Calculations on Hf2SnSe6 (P-3m1, no. 164) with PBE+D3(BJ) yield a bulk modulus K of 35 GPa. With MACE-MPA-0 (machine-learned potential), we obtain for Pt4Ni4Ge3Ti5 (Pm, no. 6) a bulk modulus K of 141 GPa. Calculations on Sn (Fd-3m) (at 8 GPa) with PBE+D3(BJ) yield a bulk modulus K of 76 GPa. In experiments on Sn (diamond cubic (alpha), Fd-3m) at ambient pressure, the bulk modulus is 43 GPa. Calculations on WSn2 (P6422, no. 181) with r2SCAN yield a bulk modulus K of 146 GPa. With LDA, we obtain for NaCuTaNbO6 (R3) a bulk modulus K of 199 GPa. With PET-OMAD-S (machine-learned potential), we obtain for w-indium mononitride a bulk modulus K of 129 GPa. When it is measured, the bulk modulus is 139 GPa (wurtzite, from measured elastic constants). With PET-OMat-S (machine-learned potential), we obtain for V4GeSi7 (C2) a bulk modulus K of 167 GPa. Calculations on lithium gallium diselenide (LiGaSe2) (Ibam, no. 72) with MACE-MPA-0 (machine-learned potential) yield a bulk modulus K of 17 GPa. Calculations on Al4PAs2Sb (Pmm2, no. 25) with PBEsol yield a bulk modulus K of 70 GPa. Calculations on Ti6VC2N5 (R3m, no. 160) with PET-OMat-S (machine-learned potential) yield a bulk modulus K of 265 GPa. With rigid-ion Morse (force field), we obtain for SrCaZr2O6 (Cmmm, no. 65) a bulk modulus K of 170 GPa. With PBEsol, we obtain for Ca3HgO4 (P4/mmm) a bulk modulus K of 118 GPa. Calculations on InGa2Sb3 (P3m1, no. 156) with PBEsol yield a bulk modulus K of 47 GPa. With SevenNet-l3i5 (machine-learned potential), we obtain for CuZn2O3 (C2, no. 5) a bulk modulus K of 115 GPa. Calculations on SrGe2Si2 (P-3m1, no. 164) with r2SCAN yield a bulk modulus K of 52 GPa. With PBE+D3(BJ), we obtain for zinc-blende cadmium monosulfide (F-43m, no. 216) a bulk modulus K of 60 GPa. In the lab, CdS (wurtzite, P63mc) shows a bulk modulus of 62 GPa (298 K). With PBEsol, we obtain for tritin tetranitride (Sn3N4) (I-43d, no. 220) a bulk modulus K of 76 GPa. Measurements on Sn3N4 (γ, spinel, Fd-3m) find a bulk modulus of 149 GPa (equation of state). Calculations on marcasite-type RuSb2 (Pnnm) with PET-MAD-S 1.6 (machine-learned potential) yield a bulk modulus K of 117 GPa. With MACE-MPA-0 (machine-learned potential), we obtain for Cu3Sn (P63/mmc, no. 194) a bulk modulus K of 105 GPa. In the lab, Cu3Sn (Pmmn) shows a bulk modulus of 113.8 GPa (ultrasonic pulse-echo). Calculations on CrTaC2 (R-3m) with SevenNet-0 (machine-learned potential) yield a bulk modulus K of 254 GPa. Calculations on TaTi3Si4 (Pmmm, no. 47) with PET-OMat-S (machine-learned potential) yield a bulk modulus K of 141 GPa. Calculations on zinc-blende gallium monophosphide (F-43m, no. 216) with r2SCAN yield a bulk modulus K of 89 GPa. Measurements on it find a bulk modulus of 91 GPa (zincblende). With PBE, we obtain for Ga2AlSb3 (P3m1, no. 156) a bulk modulus K of 44 GPa. Calculations on Ni2AlFe (P4/mmm, no. 123) with PET-OMat-S (machine-learned potential) yield a bulk modulus K of 164 GPa. Calculations on titanium (Ti) (Fm-3m, no. 225) with PBE yield a bulk modulus K of 109 GPa. Experiment gives Ti (P63/mmc) a bulk modulus of 110 GPa (polycrystal, 99.0% Ti, annealed bar). Calculations on Sc2InAl2N5 (C2/m) with PET-OMat-S (machine-learned potential) yield a bulk modulus K of 203 GPa. Calculations on Al2PAs (P3m1) with PET-MAD-S 1.6 (machine-learned potential) yield a bulk modulus K of 74 GPa. Calculations on WTe2 (R3m) with optB88-vdW yield a bulk modulus K of 37 GPa. With PBEsol+D3(BJ), we obtain for fluorite-type mercury difluoride a bulk modulus K of 124 GPa. Experimentally, HgF2 (Fm-3m) has a bulk modulus of 94.4 GPa (powder, high-pressure X-ray diffraction). With PBEsol, we obtain for diniobium pentoxide (Nb2O5) (Pbam, no. 55) a bulk modulus K of 21 GPa. Calculations on TaNbP2 (Pmma) with PBEsol yield a bulk modulus K of 194 GPa. With MEAM (force field), we obtain for MnFe2Ni9 (Cmmm, no. 65) a bulk modulus K of 183 GPa.